{"compound": "CrPd₉Ag₂", "space_group": "No. 123", "system": "spins alternating (100) planes", "method": "r2SCAN", "ρ [g/cm³]": 11.12, "mean nearest-neighbour (NN) spacing [Å]": 2.759}
{"compound": "antifluorite dirubidium oxide", "system": "at 1 GPa", "method": "GW (G0W0@HSE06)", "theoretical direct band gap [eV]": 4.161}
{"compound": "InPbSb", "space_group": "No. 186", "system": "+1.5% biaxial strain in the (0001) plane", "method": "TM", "remark": "doubtful", "electronic density of states near the Fermi level (within about 0.2 eV) [states/eV per atom]": 0.418}
{"compound": "half-Heusler TiCoAs", "space_group": "F-43m", "method": "SCAN", "remark": "doubtful", "harmonic mean of the directional hole effective masses [m₀]": 0.654}
{"compound": "Ru2NiSn3", "space_group": "Cmmm", "method": "BEEF-vdW", "atomic volume [Å³ per atom]": 19.5}
{"compound": "Mg2Zn3S4Se", "space_group": "Imm2", "method": "PBEsol", "electron effective mass [m₀]": 0.18}
{"compound": "C₄H₆N₂Te₂Ge", "space_group": "No. 59", "method": "rVV10", "remark": "doubtful: it relaxed to a cell whose proportions differ from the given one's by over 8%", "ΔEf [eV per atom]": 0.11}
{"compound": "FePt₃", "space_group": "No. 139", "method": "PBEsol", "atomic volume [Å³ per atom]": 14.3, "experiment": "FePt3 (Pm-3m): volume 14.42 Å³/atom (diffraction)"}
{"compound": "CuGa₄MnSe₈", "space_group": "No. 160", "system": "+1.5% biaxial strain in the (0001) plane", "method": "HSE06", "atomic volume [Å³ per atom]": 22.2}
{"compound": "Pb₅Si₄C₃", "space_group": "No. 6", "method": "PBEsol", "ΔEf [eV per atom]": 0.71}
{"compound": "vanadium monocarbide", "space_group": "No. 194", "system": "started as wurtzite", "method": "RPA@r²SCAN", "remark": "doubtful: it includes the strain energy of another functional's geometry", "ΔEf [eV per atom]": -0.31, "experiment": "VC (NaCl type, Fm-3m): formation enthalpy -102.6 kJ/mol"}
{"compound": "SrMgYTaO₆", "space_group": "No. 216", "method": "PBEsol", "harmonic mean of the directional hole effective masses [m₀]": 1.121}
{"compound": "Pt₂NiPdS₈", "space_group": "No. 2", "method": "r2SCAN", "theoretical band gap Eg [eV]": 0.00}
{"compound": "Mg4SSe2Te", "space_group": "C222", "system": "C222 order", "method": "SCAN", "remark": "doubtful: it includes the strain energy of another functional's geometry", "energy relative to the P-4m2 ordering [meV/atom]": -3.336}
{"compound": "FeIn₄", "space_group": "No. 229", "method": "PBEsol", "net magnetization [Bohr magnetons per atom]": 0.35}
{"compound": "CuHg₂ScSe₄", "space_group": "No. 8", "method": "PET-OMAD-S (machine-learned potential)", "K0 [GPa]": 52}
{"compound": "Pu₂SOCl₂", "space_group": "No. 115", "method": "HSE12s", "maximum atom-resolved spin moment [μ_B]": 4.685}
{"compound": "CaSn₂Se₃", "space_group": "No. 164", "method": "SevenNet-0 (machine-learned potential)", "remark": "without LO-TO splitting", "top zone-centre optical mode [cm⁻¹]": 187}
{"compound": "La₂GeBr₂", "space_group": "No. 164", "system": "+2.25% shear strain between [1-100] and [11-20]", "method": "rev-vdW-DF2", "remark": "doubtful: the gap is so narrow that the bands may be inverted", "harmonic mean of the directional hole effective masses [m₀]": 0.896}
{"compound": "CdAuP", "space_group": "No. 194", "method": "PBEsol", "atomic volume [Å³ per atom]": 19.3}
{"compound": "B₅AlN₄P₂", "space_group": "No. 146", "system": "-0.5% biaxial strain in the (0001) plane", "method": "HSE06", "strain perpendicular to the (0001) plane [%]": 0.267}
{"compound": "C₄H₆Cl₁₀Si₄", "space_group": "No. 2", "method": "LDA", "remark": "doubtful: it includes the strain energy of another functional's geometry", "ΔEf [eV per atom]": -0.85}
{"compound": "MgHg2Pb2Te5", "space_group": "Imm2", "method": "HSE06", "atomic volume [Å³ per atom]": 39.6}
{"compound": "NiAs-type IrSn", "space_group": "P63/mmc", "method": "HSE06", "electronic density of states near the Fermi level (within about 0.2 eV) [states/eV per atom]": 0.284, "⟨vF⟩ [10⁵ m/s]": 10.34}
{"compound": "Sn₄SiCGe₄", "space_group": "No. 1", "system": "at 3 GPa", "method": "r2SCAN", "d_max from C to its first coordination shell [Å]": 1.881, "volume strain εV [%]": -3.798}
{"compound": "ordered In₀.₂₅Al₀.₅Ga₀.₂₅P₀.₇₅Sb₀.₂₅", "space_group": "No. 44", "method": "AK13", "theoretical band gap Eg [eV]": 1.49}
{"compound": "Hg4STe3", "space_group": "P-43m", "method": "r²SCAN+D3(BJ)", "atomic volume [Å³ per atom]": 32.5}
{"compound": "Bi₃Se₄", "space_group": "No. 166", "method": "mBEEF", "electronic density of states near the Fermi level (within about 0.2 eV) [states/eV per atom]": 0.397}
{"compound": "MgTi3Ru4", "space_group": "R-3m", "system": "+2% biaxial strain in the (0001) plane, other dimensions held", "method": "r2SCAN", "electronic density of states near the Fermi level (within about 0.2 eV) [states/eV per atom]": 0.658, "ΔE vs. the undeformed cell [meV/atom]": 15.55, "mean in-plane stress σ∥ (positive = tensile) [GPa]": 8.214}
{"compound": "uranium trisilicide", "space_group": "No. 221", "method": "r2SCAN", "K0 [GPa]": 136}
{"compound": "ordered ScHf₀.₅Ti₀.₅RuCo", "space_group": "No. 99", "system": "+3.38% shear strain between [001] and [110]", "method": "MGGAC", "net magnetization [Bohr magnetons per atom]": 0.10}
{"compound": "V₃InN", "space_group": "No. 221", "method": "PET-OMAD-S (machine-learned potential)", "K0 [GPa]": 192}